Q: What does DFT (PBEsol) give for ScIn3O6 (P-3m1)?
A: The volume is 13.0 Å³ per atom.

Q: What does MACE-MPA-0 (machine-learned potential) give for Li2NiCo3O8 (R3m) (at 4.5 gigapascals)?
A: The volume is 9.3 Å³ per atom.

Q: What does PET-OMat-S (machine-learned potential) give for CoRhIr2Cu2 (Pmm2)?
A: The volume is 13.1 Å³ per atom.

Q: What does MACE-MPA-0 (machine-learned potential) give for ScSbO4 (P-4m2) (remark: without LO-TO splitting)?
A: The top optical phonon is 634 cm⁻¹.

Task: estimate the DFT (PBEsol) result for LaZn2 (Imma) (at 2 gigapascals).
Answer: density of states within about 0.2 eV of the Fermi level 0.707 states/eV per atom

Measurements on unstrained Ag2Te (P21/c) find a volume of 22.58 Å³/atom (295 K, diffraction).
Q: What does SevenNet-l3i5 (machine-learned potential) give for beta-Ag2Te (P21/c) (ε_biax = +1.5% in the (001) plane)?
A: The volume is 23.7 Å³ per atom.

In experiments on FeSi (P213), the smallest direct gap is 0.07 eV (cubic FeSi (B20), single crystal, 7 K, spectroscopic ellipsometry).
Task: estimate the HSE06 hybrid DFT result for ε-FeSi (P213) (remark: doubtful: the step to a band edge, which was taken from another method's bands, may not hold here).
Answer: calculated smallest direct gap 1.100 eV

Task: estimate the DFT (PBE) result for Pb2Zn2S3Te (P3m1).
Answer: hole mass (harmonic mean over directions) 0.641 m_e

Task: estimate the DFT (PBE) result for Zn2GeSiN4 (P21).
Answer: volume 11.2 Å³ per atom

Task: estimate the PBE+D3(BJ) result for CdHgBr2I2 (P-4m2) (+0.5% strain applied along the [110] axis).
Answer: lattice constant a 4.319 Å, lattice constant c 11.81 Å, density 5.478 g/cm³, mean distance to the nearest neighbour 2.742 Å, shortest distance from Cd to its first shell of neighbours 2.804 Å and longest distance from Cd to its first shell of neighbours 2.804 Å

Q: What does MACE-MPA-0 (machine-learned potential) give for Co2SnSi (Imm2) (ε_biax = -3% in the (100) plane)?
A: The volume is 14.3 Å³ per atom.

Q: What does DFT (PBE) give for cubic CsPbCl3 (Pm-3m) (ε_biax = -1.6% in the (111) plane)?
A: The energy relative to the unstrained cell is 1.373 meV/atom and the mean in-plane stress, positive in tension is -0.375 GPa.

Task: estimate the TPSS result for TaNbC2 (C2/m) (C2/m ordered phase).
Answer: density of states within about 0.4 eV of the Fermi level 0.337 states/eV per atom

Experiment gives InN (P63mc) a volume of 15.39 Å³/atom (diffraction).
Q: What does DFT-LDA give for cubic InN?
A: The volume is 15.1 Å³ per atom.

Task: estimate the MACE-MPA-0 (machine-learned potential) result for Mg4SSeTe2 (R3m).
Answer: shear modulus (Hill average) 15.70 GPa, Young's modulus (Hill average) 42.26 GPa, elastic constant C11 69.96 GPa, elastic constant C12 34.59 GPa, elastic constant C13 30.33 GPa and elastic constant C33 81.69 GPa

Task: estimate the r2SCAN meta-GGA result for Mg2Zn3O5 (Imm2) (ε_biax = -0.5% in the (001) plane).
Answer: hole mass (harmonic mean over directions) 1.218 m_e, energy relative to the unstrained cell 0.216 meV/atom and mean in-plane stress, positive in tension -0.553 GPa

In experiments on Mn2O3 (Ia-3), the volume is 10.48 Å³/atom (diffraction).
Q: What does MACE-MPA-0 (machine-learned potential) give for Mn2O3 (Ia-3)?
A: The volume is 11.2 Å³ per atom.

Q: What does PET-MAD-S 1.6 (machine-learned potential) give for ScGaAl2N4 (Pm)?
A: The lowest optical phonon at the zone centre (negative if imaginary) is 156.4 cm⁻¹.

Q: What does PBE+D3(BJ) give for W4S3Se5 (P3m1) (ordered, space group P3m1, 15% unlike pairs)?
A: The energy of formation is -0.69 eV per atom.

Q: What does MACE-MPA-0 (machine-learned potential) give for Ti2Ir3Pt3B2 (P4mm) (at 6 gigapascals)?
A: The volume is 14.3 Å³ per atom.

Experiment gives CoFe (Pm-3m) a saturation moment per atom of 2.4 μB (nearly complete atomic order).
Task: estimate the r2SCAN meta-GGA result for B2 CoFe (Pm-3m).
Answer: net moment 2.42 μB per atom

Task: estimate the optB86b-vdW result for AuScSTe (R3m) (cell parameters taken from AuAlSTe) (remark: doubtful).
Answer: density of states within about 0.2 eV of the Fermi level 0.074 states/eV per atom

Q: What does DFT-LDA give for wurtzite InAs (ε_biax = +3% in the (0001) plane)?
A: The lowest optical phonon at the zone centre (negative if imaginary) is 39.29 cm⁻¹.

Task: estimate the HSE06@PBE result for a two-dimensional crystal of Cd2In2O5.
Answer: ionization potential 8.88 eV